Computed values

PBE0 gives Pd2HfIn (Fm-3m) a formation energy of -0.85 eV/atom.

r²SCAN predicts that Sn₃HgCs₂S₈ (P2₁2₁2₁) has a formation energy of -0.74 eV/atom.

AM05 predicts that B2 TiCo (Pm-3m) has a formation energy of -0.39 eV/atom. Experimentally, it has a formation enthalpy of -82.6 kJ/mol (298 K, direct synthesis calorimetry).

BEEF-vdW gives half-Heusler BiPdLa a formation energy of -0.95 eV/atom.

BEEF-vdW, with its ensemble's spread predicts that CrF₂ (P2₁/c) has a formation energy of -2.45 eV/atom. When it is measured, the formation enthalpy is -778 kJ/mol (298 K).

HSE06 gives Lu₅Ge₃ (P6₃/mcm) a formation energy of -0.86 eV/atom. In the lab, it shows a formation enthalpy of -745 kJ/mol (give or take 0.023, at 298 K).

PET-OMat (a learned potential that was trained on PBE), at its own relaxed structure and not DFT's gives C14 Laves phase NbFe2 (P63/mmc) a formation energy of -0.13 eV/atom. In experiments on NbFe2 (P63/mmc), the formation enthalpy is -40.8 kJ/mol, or -0.141 eV/atom (C14 Laves (MgZn2 type), drop solution calorimetry).

HSEsol gives Ba₆Al₄B₁₄O₃₃ (P-1) a formation energy of -2.93 eV/atom.